Computed values

PbTe (No. 63)
functional: DFT (LDA)
bulk modulus B: 46 GPa
experiment: PbTe (rock salt, Fm-3m): bulk modulus 45.6 GPa (0 K, ultrasonic wave velocity in single crystal)

ThCuPO (No. 129), -2% biaxial strain in the (110) plane
functional: GAM
N(E) within ~0.2 eV of E_F: 0.063 states/eV per atom
energy relative to the unstrained structure: 10.48 meV per atom
half-trace of the in-plane stress tensor (compression negative): -5.065 GPa